Ti3SSe3Te2 (space group P3m1, no. 156) by r²SCAN+D3(BJ) → electronic density of states near the Fermi level (within about 0.2 eV) 0.337 states/eV per atom
NaAg3HfTe4 (space group P-43m) by DFT (LDA) (remark: doubtful: it includes the strain energy of another functional's geometry) → formation enthalpy -0.40 eV atom⁻¹
Mg2La2Sb2O (space group I4/mmm) by r²SCAN-L → electronic density of states near the Fermi level (within about 0.2 eV) 0.579 states/eV per atom
ScTaRu (space group Pmmm) by TPSS → calculated band gap Eg 0.00 eV
NaAu3MnTe4 (space group P-43m) by SevenNet-0 (machine-learned potential) → mean atomic volume 32.0 A^3/atom
HgMg4Se2Te3 (space group R3m), +1.6% uniaxial strain along [11-20], other dimensions held by AM05 → me* 0.13 m_0
LiAgCrO4 (space group I-4), +2.4% uniaxial strain along [001] by DFT-HSE06 → absorption edge at α = 10 μm⁻¹ 3.502 eV, reflectance at 589 nm 11.40 %, 589 nm refractive index 2.020, optical extinction coefficient at a wavelength of 589 nm 0.000, 193 nm refractive index 1.935, optical extinction coefficient at a wavelength of 193 nm 0.693
C10H6As4O4 (space group Fmmm, no. 69), -1.2% biaxial strain in the (001) plane by HSE06+D3(BJ) → mean atomic volume 14.2 A^3/atom
LaHAt2 (space group R3m, no. 160), on the lattice of LaFAt2 by r²SCAN+D3(BJ) → modulus of rigidity (Hill average) 11.14 GPa, polycrystalline Young's modulus (Hill) 27.14 GPa, C11 58.91 GPa, C12 13.86 GPa, C13 2.69 GPa
Ba2CaScTi2O9 (space group P-3m1) by DFT (LDA) → mean atomic volume 12.3 A^3/atom
MgLa3Ce3Sn (space group P-4m2, no. 115), +2% biaxial strain in the (110) plane by DFT-PBEsol → electronic density of states near the Fermi level (within about 0.2 eV) 2.949 states/eV per atom, spin polarization near the Fermi level 42.18 %, maximum local spin moment 0.851 μ_B, E_strain 5.864 meV/atom, avg. in-plane stress (+ = tension) 1.667 GPa
LaAlHfO5 (space group C2/c, no. 15) by DFT-r2SCAN → mass density 6.723 g/cm³, mean distance to the closest neighbouring atom 1.966 Å, lattice parameter along the a axis 7.406 Å, b lattice parameter 8.192 Å, c-axis length 7.638 Å, ∠(a, c) of the conventional cell 115.2 degrees
IrNi6Ag (space group P4/mmm) by DFT-r2SCAN → magnetic moment per atom 0.68 Bohr magnetons per atom
AgCuCdSiTe4 (space group I-4, no. 82), +1.6% biaxial strain in the (001) plane by DFT-PBEsol (remark: doubtful: the gap is so narrow that the bands may be crossed or inverted) → calculated band gap Eg 0.14 eV
TaIrGe (space group P-42m, no. 111) by HISS (remark: doubtful: it includes the strain energy of another functional's geometry) → ΔE vs. F-43m order 274.6 meV/atom
Ni9GeSb2 (space group P4/mmm, no. 123) by PET-OMat-S (machine-learned potential) → mean atomic volume 12.4 A^3/atom
ScAgZrSe4 (space group Imma, no. 74) by DFT-HSE06 (remark: doubtful: it includes the strain energy of another functional's geometry) → formation enthalpy -1.43 eV atom⁻¹
TiCoCuNi (space group F-43m, no. 216) by DFT-PBEsol → lowest zone-center optical phonon frequency (negative if imaginary) 105.7 cm⁻¹
ordered SnSe0.25S0.75 (space group Pm, no. 6) by evGW0@r²SCAN → calculated band gap Eg 0.56 eV; vs observed: SnSe0.25S0.75 (alloy, orthorhombic, Pnma): smallest direct gap = 1.2 eV (film, UV-Vis transmission)
As2S3 (space group P-1, no. 2), +1.5% uniaxial strain along [010], other dimensions held by HSE06+D3 → calculated minimum direct band gap 3.087 eV, E_strain 0.463 meV/atom, uniaxial stress (+ tensile, − compressive) 0.369 GPa; vs observed: unstrained As2S3 (phase not stated): smallest direct gap = 2.8 eV (single crystal, absorption)
CdMn2Rh3 (space group P4/mmm, no. 123) by DFT-PBEsol → formation enthalpy -0.10 eV atom⁻¹
Mg2HfPO6 (space group R3, no. 146) by SevenNet-0 (machine-learned potential) → formation enthalpy -2.54 eV atom⁻¹
Co3Ni3Cu (space group Cm) by DFT-PBEsol → formation enthalpy 0.04 eV atom⁻¹
ordered Hg0.5Zn0.5Se (space group Pmc21, no. 26) by DFT-PBEsol → mean atomic volume 25.5 A^3/atom
LaAu2ZnGe (space group P4/nmm, no. 129) by MACE-MPA-0 (machine-learned potential) → modulus of rigidity (Hill average) 21.76 GPa, polycrystalline Young's modulus (Hill) 60.17 GPa, C11 120.7 GPa, C12 53.56 GPa, C13 78.58 GPa, C33 108.0 GPa
CuBS2 (space group P21), +1.5% uniaxial strain along [001], other dimensions held by DFT (LDA) → hole effective mass (harmonic mean over directions) 1.692 m_0
BTe (space group Fmm2), +1.12% shear strain between [010] and [100] by GLLB-SC (remark: doubtful) → me* 0.31 m_0
Zn3Ga2Se6 (space group R3, no. 146), +2% biaxial strain in the (10-10) plane by DFT-HSE06 → calculated minimum direct band gap 2.146 eV
AsOF (space group Cc, no. 9), +3% biaxial strain in the (100) plane, other dimensions held by HSE06+D3 → me* 0.86 m_0
zinc-blende SiC, +1% biaxial strain in the (111) plane by PBE0 → calculated band gap Eg 2.99 eV; vs observed: unstrained SiC (3C, F-43m): band gap = 2.2 eV (bulk)
Nb5Ru (space group P4/mmm), +2% biaxial strain in the (001) plane by WC → electronic density of states near the Fermi level (within about 0.2 eV) 0.795 states/eV per atom
MnMoRh2 (space group P4/mmm, no. 123) by SevenNet-l3i5 (machine-learned potential) (remark: not the ground state) → C44 117.1 GPa, Hill-averaged Poisson ratio 0.349, vL (polycrystal) 4.985 km s⁻¹, polycrystalline transverse sound velocity 2.401 km s⁻¹, Debye temperature from elastic wave velocities 331.8 K